Simulation summary

[DFT-PBEsol] Bi3ScO6 in P3m1: atomic volume = 14.1 A^3/atom
[DFT-PBE] K2NiF4-type Ba₂ZrO₄: atomic volume = 17.3 A^3/atom [experimental value: volume = 17.16 Å³/atom (diffraction)]
[DFT-PBEsol] rhombohedral MgTiNi₂Bi₂ in R3m, -1% biaxial strain in the (0001) plane: atomic volume = 18.5 A^3/atom
[PBE+D3(BJ)] trigonal ordered Cd₀.₅Zn₀.₅S in P3m1: atomic volume = 22.5 A^3/atom
[DFT-PBE] tetragonal Au₂CuAl in I4̄m2: atomic volume = 15.8 A^3/atom
[PBE+D3(BJ)] thortveitite-type Mg₂P₂O₇: atomic volume = 11.0 A^3/atom [experimental value: volume = 10.69 Å³/atom (diffraction)]
[DFT-PBE] trigonal TaCrN₂ in P3m1: atomic volume = 11.8 A^3/atom
[DFT-r2SCAN] CaTiO2S in P4/mmm: atomic volume = 14.8 A^3/atom